Y3AgPd2Si2Ge in No. 38, +1% uniaxial strain along [100]
functional: OFR2
calculated bandgap: 0.0 eV

ZnCu7 in Fm-3m
functional: PBEsol
cell parameter a: 7.198 Å
density: 9.086 g/cc
mean NN distance: 2.545 Å

MgLaPtIn3 in No. 51, -3% biaxial strain in the (001) plane
functional: MACE-MPA-0 (machine-learned potential)
energy relative to the unstrained structure: 15.69 meV per atom
average of the two in-plane principal stresses (tension taken as positive): -3.664 GPa

Mg2Al2Se3Te2 in No. 164
functional: rev-vdW-DF2
softest optical mode frequency at q = 0 (negative if unstable): 30.07 cm⁻¹

hexagonal diamond silicon
functional: GW (G0W0 from PBE)
calculated bandgap: 1.0 eV
expt.: band gap 1.2 eV (4-layer polytype, optical transmission)

C6H15Cl3CuN2O in No. 33, at 1.5 GPa
functional: r2SCAN+D3(BJ)
softest optical mode frequency at q = 0 (negative if unstable): 40.44 cm⁻¹

TaSnSi4CGe5 in No. 146
functional: PBEsol
density: 5.719 g/cc
mean NN distance: 2.228 Å
cell parameter a: 5.857 Å
c: 23.08 Å
⟨d⟩ from the Ta site to its 4 NNs: 2.568 Å

MgMnSi in No. 129
functional: MS2
total magnetic moment per atom: 0.7 μ_B/atom

HgGeSe in P21/m
functional: WC
reflectivity R(λ = 589 nm): 67.18 %
optical extinction coefficient at a wavelength of 589 nm: 4.880
refractive index n (λ = 193 nm): 0.940
optical extinction coefficient at a wavelength of 193 nm: 1.610

Au6CdBi in No. 25
functional: PBEsol
atomic volume: 19 Å³ per atom

Sr2AlNbO6 in P4/mmm, +1% uniaxial strain along [001]
functional: PBEsol
atomic volume: 12 Å³ per atom

InAl4As4Sb in No. 119, +0.8% biaxial strain in the (001) plane
functional: MACE-MPA-0 (machine-learned potential)
energy relative to the unstrained structure: 0.740 meV per atom
average of the two in-plane principal stresses (tension taken as positive): 0.571 GPa

TaCo2B4 in Immm
functional: BLYP
atomic volume: 9 Å³ per atom

InGa2 in No. 139
functional: vdW-DF3-opt1
remark: doubtful
N(E) within ~0.2 eV of E_F: 0.373 states/eV per atom
mean Fermi speed: 12.18 10⁵ m/s

Ag2ZnGeS2Se2 in No. 42
functional: MGGAC
conduction-band effective mass: 0.18 m0

Ni7Sb in No. 225
functional: PBEsol
stiffness matrix element C44: 110.6 GPa
largest local magnetic moment (spin contribution): 0.499 μ_B
Poisson's ratio from the Hill-averaged bulk and shear moduli: 0.333
longitudinal acoustic velocity (polycrystalline average): 5.673 km s⁻¹
transverse sound velocity v_t of the polycrystalline aggregate: 2.840 km s⁻¹
Debye temperature Θ_D from the average sound velocity: 421.0 K

TaTiN in No. 129
functional: LAK
N(E) within ~0.2 eV of E_F: 0.622 states/eV per atom

LaScPtFeZn4 in No. 38
functional: PBEsol
atomic volume: 18 Å³ per atom

PbCdSe2 in No. 122
functional: r2SCAN
E_f: -0.6 eV per atom

BaCu2Bi4 in No. 65, -0.8% biaxial strain in the (010) plane
functional: rev-vdW-DF2
atomic volume: 28 Å³ per atom

TaNbCo2Al4 in No. 115
functional: AM05
E_f: -0.2 eV per atom

C6H8O2 in C2/c, at 8 GPa
functional: rVV10
calculated minimum direct band gap: 2.259 eV

Mn3Ge in No. 221, -3% uniaxial strain along [001]
functional: TM
total magnetic moment per atom: 1.3 μ_B/atom
expt.: unstrained Mn3Ge (D0_22, I4/mmm): saturation moment per atom 0.23 μB (298 K, composition Mn3.4Ge)

Ta3Mo5 in No. 44
functional: PET-OMat-S (machine-learned potential)
softest optical mode frequency at q = 0 (negative if unstable): 87.40 cm⁻¹